Calculated properties

Formula & Symmetry & Case & Theory & Remark & Result & measured \\
\hline
rock-salt lead(II) selenide & #225 & - & GGA-PBEsol & - & calculated band gap 0.17 eV & band gap = 0.27 eV (approximate) \\
rhombohedral gallium sesquisulfide & #167 & - & GGA-PBE & - & mean atomic volume 18.8 Å³ per atom & Ga2S3 (Cc): volume = 21.34 Å³/atom (294 K, diffraction) \\
Heusler TiCu$_2$In & - & - & LDA & - & single-crystal elastic constant C44 97.71 GPa; VRH Poisson's ratio 0.336; v$_L$ (polycrystal) 5.150 km s⁻¹; transverse sound velocity v$_t$ of the polycrystalline aggregate 2.562 km s⁻¹; θ$_D$ from elastic constants 354.2 K & - \\
omega-phase titanium & - & - & GGA-PBEsol & - & single-crystal elastic constant C13 58.30 GPa; single-crystal elastic constant C33 259.8 GPa; single-crystal elastic constant C44 56.30 GPa; direction-averaged ω$_p$ 3.296 eV; in-plane Drude plasma frequency 3.281 eV; ħω_p,c 3.325 eV & C13 = 60.8 GPa (300 K, measured polycrystal stiffness), C33 = 228.4 GPa (300 K, measured polycrystal stiffness), C44 = 70.5 GPa (300 K, measured polycrystal stiffness); Ti (P63/mmc): plasma energy = 2.52 eV (Drude fit by eye to infrared optical constants) \\
ReC2 & P63/mmc & - & PET-OMat-S (machine-learned potential) & - & formation energy 1.28 eV/atom & - \\
zinc-blende cadmium telluride & #216 & -2% [111] uniaxial strain & revPBE+D3(BJ) & - & CBM effective mass 0.07 m0 & unstrained CdTe (cubic, F-43m): electron mass = 0.096 m_e \\
δ-TiH2 & Fm-3m & - & r²SCAN & - & electronic density of states near the Fermi level (within about 0.2 eV) 0.552 states/eV per atom; average Fermi velocity 1.981 10⁵ m/s; direction-averaged ω$_p$ 2.952 eV; ρ$_{0λ}$ averaged over transport directions 10.87 10⁻¹⁶ Ω m² & - \\
cubic AgPb$_3$ & #221 & - & GGA-PBE & - & transverse sound velocity v$_t$ of the polycrystalline aggregate 0.976 km s⁻¹; θ$_D$ from elastic constants 107.9 K & - \\
zinc-blende AlAs & F-43m & at 1 GPa & GFN1-xTB (tight binding) & - & mean atomic volume 21.4 Å³ per atom & AlAs (F-43m) at ambient pressure: volume = 22.67 Å³/atom (diffraction) \\
trigonal TiSiC$_2$ & #156 & - & GGA-PBEsol & - & lowest q = 0 optical phonon frequency ν$_{opt}$ (minus sign if imaginary) 201.2 cm^-1 & - \\
hexagonal YSc$_3$B$_8$ & #191 & - & GGA-PBEsol & - & calculated band gap 0.00 eV & - \\
rock-salt CaSe & Fm-3m & at 1.5 GPa & r²SCAN & - & m$_h$* (harmonic average over directions) 0.422 m0 & - \\
4H-elemental silver & - & external pressure of 2.5 GPa & SCC-DFTB (tight binding) & - & mean atomic volume 18.8 Å³ per atom & Ag (P63/mmc) at ambient pressure: volume = 18.04 Å³/atom (diffraction) \\
tetragonal Ga$_2$AsN & #115 & - & GGA-PBEsol & - & calculated density 5.777 g/cm3; mean nearest-neighbour distance 2.135 angstrom; unit-cell parameter a 3.598 angstrom; lattice constant c 5.072 angstrom; N-site bond length averaged over the 4 nearest neighbours 2.058 angstrom & - \\
fluorite calcium fluoride & - & +1.5% [001] uniaxial strain & GW (G₀W₀@PBE) & - & calculated minimum direct energy gap 10.90 eV & unstrained CaF2 (Fm-3m): smallest direct gap = 12.1 eV (far-UV reflectance) \\
rock-salt strontia & - & - & HSE06@PBE & - & calculated band gap 5.02 eV & band gap = 5.8 eV \\
trigonal TiMoN & #156 & - & GGA-PBEsol & - & ρ$_{0λ}$ averaged over transport directions 11.33 10⁻¹⁶ Ω m²; bulk resistivity × MFP, basal plane 11.70 10⁻¹⁶ Ω m²; ρ$_{0λ}$ along c 10.66 10⁻¹⁶ Ω m²; VRH Poisson's ratio 0.270; v$_L$ (polycrystal) 7.630 km s⁻¹; transverse sound velocity v$_t$ of the polycrystalline aggregate 4.283 km s⁻¹ & - \\
hexagonal Zr$_2$TiN & #194 & - & r²SCAN & - & electronic density of states near the Fermi level (within about 0.2 eV) 0.749 states/eV per atom & - \\
bcc metallic lithium & - & +1.6% biaxial strain parallel to (001), zero out-of-plane strain & MEAM (force field) & - & strain energy 2.824 meV atom⁻¹; average in-plane stress (tensile positive) 0.843 GPa & - \\
tetragonal ScAl$_2$N$_3$ & #119 & - & PET-OMat-S (machine-learned potential) & - & formation energy -1.44 eV/atom & - \\
cubic tungsten & #229 & - & PET-OMAD-S (machine-learned potential) & - & v$_L$ (polycrystal) 4.829 km s⁻¹; transverse sound velocity v$_t$ of the polycrystalline aggregate 2.473 km s⁻¹; θ$_D$ from elastic constants 329.4 K & longitudinal speed of sound = 5.216 km/s (298 K, quasi-isotropic), transverse speed of sound = 2870 m/s (bcc), Debye temperature = 310 K (bcc, mean value) \\
tetragonal GaBP$_2$ & #115 & +1% biaxial strain parallel to (001) & AM05 & - & strain energy 2.064 meV atom⁻¹; average in-plane stress (tensile positive) 2.152 GPa & - \\
cubic NiRu$_2$Al & #216 & - & GGA-PBEsol & doubtful: the cell is unstable against strain in DFT & single-crystal elastic constant C11 141.1 GPa; single-crystal elastic constant C12 292.2 GPa; single-crystal elastic constant C44 101.3 GPa & - \\
zinc-blende BP & F-43m & -3% uniaxial strain along [111] & MACE-MPA-0 (machine-learned potential) & - & mean atomic volume 11.4 Å³ per atom & unstrained BP (F-43m): volume = 11.77 Å³/atom (diffraction) \\
tetragonal B$_3$N$_2$P & #119 & +2% biaxial strain parallel to (100), zero out-of-plane strain & AM05 & - & strain energy 12.95 meV atom⁻¹; average in-plane stress (tensile positive) 13.46 GPa & - \\
rhombohedral AlBN$_2$ & #160 & - & HSE03 & - & calculated minimum direct energy gap 4.852 eV & - \\
SrSi & Cmcm & - & GGA-PBE & - & electronic density of states near the Fermi level (within about 0.2 eV) 0.378 states/eV per atom; average Fermi velocity 3.862 10⁵ m/s & - \\
cubic Hf$_3$TiN$_4$ & #221 & - & vdW-DF-cx & - & mean atomic volume 11.0 Å³ per atom & - \\
trigonal TaNbN & #156 & - & r²SCAN & - & θ$_D$ from elastic constants 438.6 K & - \\
AlB2-type lutetium diboride & - & - & r²SCAN & - & lowest q = 0 optical phonon frequency ν$_{opt}$ (minus sign if imaginary) 344.6 cm^-1 & - \\
CsCl-type ZrRu & - & -1.5% biaxial strain parallel to (001) & GGA-PBE & doubtful & average Fermi velocity 6.048 10⁵ m/s & - \\
bcc vanadium & - & external pressure of 8 GPa & r²SCAN & - & mean free path of electrons at 300 K 1.510 nm & - \\